Computed values

Task: estimate the HSE06 result for L12 USn₃ (remark: not the ground state; doubtful).
Answer: bulk modulus B0 61 GPa

Experiment gives unstrained TiB (Pnma) a volume of 10.67 Å³/atom (diffraction).
Task: estimate the CHGNet 0.3.0 (machine-learned potential) result for B27-TiB (-1.2% (010) biaxial strain).
Answer: mean atomic volume 10.6 Å^3/atom

Task: estimate the DD-r2SCANH result for Mg₄SSe₂Te (space group Fmm2, #42).
Answer: optical transition energy (median) 7.700 eV

Q: What does r2SCAN give for Sr₂PtIn₃Ga₄ (space group P4̄m2, #115) (remark: doubtful)?
A: The N(E) within ~0.2 eV of EF is 0.304 states/eV per atom.

Q: What does PET-MAD-S 1.6 (machine-learned potential) give for Ga₅AlN₂P₄ (space group P3m1, #156) (remark: without LO-TO splitting)?
A: The highest phonon wavenumber at q = 0 (without LO–TO splitting) is 646 1/cm.

Task: estimate the mBJ result for Y4SiO8 (space group C2/m) (remark: doubtful).
Answer: directional harmonic mean hole mass ⟨1/mh*⟩⁻¹ 6.957 m0

Task: estimate the r2SCAN result for Na₂GeMoN₄ (space group I4̄, #82).
Answer: elastic stiffness c13 65.24 GPa, elastic stiffness c33 101.3 GPa, elastic stiffness c44 55.84 GPa, Poisson's ratio (Voigt–Reuss–Hill average) 0.276, polycrystalline longitudinal sound velocity 5.888 km/s and shear sound speed (polycrystalline) 3.274 km/s

Q: What does PBEsol give for Tl₂SnCl₆ (space group Fm3̄m, #225)?
A: The effective mass of electrons is 0.42 m0.

Experiment gives unstrained TaPt3 (Pmmn) a volume of 15.39 Å³/atom (diffraction).
Q: What does PBEsol give for TaPt3 (space group Pm-3m) (-2% biaxial strain in the (110) plane)?
A: The mean atomic volume is 15.3 Å^3/atom.

Task: estimate the r2SCAN result for Sr₂ZrPtO₆ (space group I4/m, #87) (remark: doubtful).
Answer: directional harmonic mean hole mass ⟨1/mh*⟩⁻¹ 1.883 m0

Q: What does r2SCAN give for Ag₂PdSn (space group P2₁/m, #11)?
A: The N(E) within ~0.2 eV of EF is 0.334 states/eV per atom.

Q: What does r2SCAN0 give for CuBi₂S₃F (space group P2₁/m, #11) (uniaxially strained by +2% along [010], zero transverse strain) (remark: doubtful)?
A: The calculated E_gap is 1.36 eV.

Task: estimate the HSE03 result for ScSn₂N₃ (space group P3̄m1, #164).
Answer: N(E) within ~0.2 eV of EF 0.113 states/eV per atom

Q: What does HSE06 give for Ba₅Mg (space group P4/mmm, #123)?
A: The N(E) within ~0.2 eV of EF is 1.122 states/eV per atom, the isotropic shear modulus μ (Hill approximation) is 6.63 GPa, the E_Hill is 16.24 GPa, the total-energy difference E − E_C2/m is -21.05 meV atom⁻¹, the Poisson's ratio (Voigt–Reuss–Hill average) is 0.225 and the polycrystalline longitudinal sound velocity is 2.381 km/s.

Task: estimate the PBEsol result for half-Heusler ZrPdPb (space group F4̄3m, #216) (remark: without LO-TO splitting).
Answer: highest phonon wavenumber at q = 0 (without LO–TO splitting) 188 1/cm

Q: What does PBEsol give for RuGa2 (space group Fddd) (+0.5% biaxial strain in the (001) plane)?
A: The mean atomic volume is 14.0 Å^3/atom.

As measured, W (Im-3m) has a shear modulus of 161 GPa (approximate value), a Young's modulus of 407 GPa (wire) and a Poisson's ratio of 0.28 (polycrystal, 295 K).
Task: estimate the MACE-MPA-0 (machine-learned potential) result for W (space group Pm-3n).
Answer: isotropic shear modulus μ (Hill approximation) 81.85 GPa, E_Hill 224.5 GPa, elastic stiffness c11 494.2 GPa, elastic stiffness c12 190.2 GPa, elastic stiffness c44 52.67 GPa and Poisson's ratio (Voigt–Reuss–Hill average) 0.372

Q: What does CHGNet 0.3.0+D3(BJ) (machine-learned potential) give for Sc₂In₂Al₃N₇ (space group Cm, #8) (-1.6% strain applied along the [010] axis)?
A: The strain energy is 1.032 meV atom⁻¹ and the axial stress under uniaxial loading (tensile positive) is -2.464 GPa.

Q: What does HSE03 give for HfTiZr₂O₂ (space group P1, #1) (at a pressure of 3 GPa)?
A: The N(E) within ~0.4 eV of EF is 0.267 states/eV per atom.

Q: What does PBEsol give for Nb₄Co₃Ni₃Cu₂ (space group Pm, #6) (-0.8% (001) biaxial strain)?
A: The N(E) within ~0.4 eV of EF is 1.203 states/eV per atom, the strain energy is 2.109 meV atom⁻¹ and the ⟨σ∥⟩ (tension positive) is -3.436 GPa.

Q: What does PET-OMat-S (machine-learned potential) give for VTiTaO6 (space group P42nm)?
A: The bulk modulus B0 is 209 GPa.

Q: What does r2SCAN+SOC give for AuGa4Sb (space group R-3m) (on the lattice of AuSn4Sb)?
A: The N(E) within ~0.2 eV of EF is 0.433 states/eV per atom.

Q: What does HSEsol give for Cu₂ZnGaTe₄ (space group I4̄, #82)?
A: The calculated E_gap is 0.00 eV.

Q: What does r2SCAN give for ordered ScAs₀.₅Sb₀.₅ (space group P6₃/mmc, #194)?
A: The N(E) within ~0.2 eV of EF is 0.185 states/eV per atom, the isotropic shear modulus μ (Hill approximation) is 50.00 GPa, the E_Hill is 124.2 GPa, the elastic stiffness c11 is 129.9 GPa, the elastic stiffness c12 is 46.29 GPa and the elastic stiffness c13 is 57.97 GPa.